formula, symmetry, case, method, remark, V/N [Å³/atom], expt.
NdCrSe3, Pnma, -, DFT-PBE, -, 22, -
ordered Ta0.25Nb0.75Se2, C2/m, pressure: 5 GPa, BLYP, -, 22, -
fcc Pt, -, -, DFT (r2SCAN), -, 15, volume = 15.08 Å³/atom (diffraction)
ordered W0.75Mo0.25, R-3m, (11-20)-plane biaxial strain: +2.4%, PET-MAD-S 1.6 (machine-learned potential), -, 16, -
Al2H, R-3m, -, PET-OMAD-S (machine-learned potential), -, 12, -
Cr6RuRhN2, P4/mmm, -, SevenNet-l3i5 (machine-learned potential), -, 11, -
Y4Sb2O, I4/mmm, -, MACE-MPA-0 (machine-learned potential), -, 24, -
Cu2O, Pn-3m, (001)-plane biaxial strain: +1.5%, rigid-ion Morse (force field), -, 13, unstrained Cu2O (Pn-3m): volume = 12.96 Å³/atom (diffraction)
ordered BeSe0.75S1.25, P1, -, DFT (r2SCAN), -, 19, -
Au2Cu, P63/mmc, -, PET-OMAD-S (machine-learned potential), -, 15, -
ordered ZnSe0.5S0.5, P3m1, -, DFT-PBE, -, 22, -
alpha-PbO2-type SnO2, Pbcn, -, DFT-PBE, -, 12, SnO2 (P42/mnm): volume = 11.97 Å³/atom (diffraction)
VCo2NiSi8, P4/mmm, pressure: 4 GPa, GFN1-xTB (tight binding), -, 14, -
Al5PAs4, R3m, -, MACE-MPA-0 (machine-learned potential), -, 23, -
Cs2Tl2Br3F3, R3m, -, PET-MAD-S 1.6 (machine-learned potential), -, 30, -
NaLaMn2O6, P4/mmm, -, MACE-MPA-0 (machine-learned potential), not the ground state, 11, -
KInTi2O6, I-42m, at 4 GPa, PW91, -, 11, -
Al2PSb, P-4m2, -2.4% uniaxial strain along [100], rev-vdW-DF2, -, 25, -
rutile NbO2, P42/mnm, -, DFT-PBEsol, -, 12, NbO2 (I41/a): volume = 11.69 Å³/atom (diffraction)
TaW2, Fmmm, -, rev-vdW-DF2, -, 16, -
ordered WS1.75Se0.25, P3m1, +0.8% [1-100] uniaxial strain, GFN1-xTB (tight binding), -, 17, -
PbAl2TiO6, P4/mmm, at 5 GPa, SevenNet-l3i5 (machine-learned potential), -, 10, -
YNbN2S, P-6m2, -, MACE-MPA-0 (machine-learned potential), -, 15, -
ordered Ga0.5Al1.5BP3, Cm, -, PET-MAD-S 1.6 (machine-learned potential), -, 17, -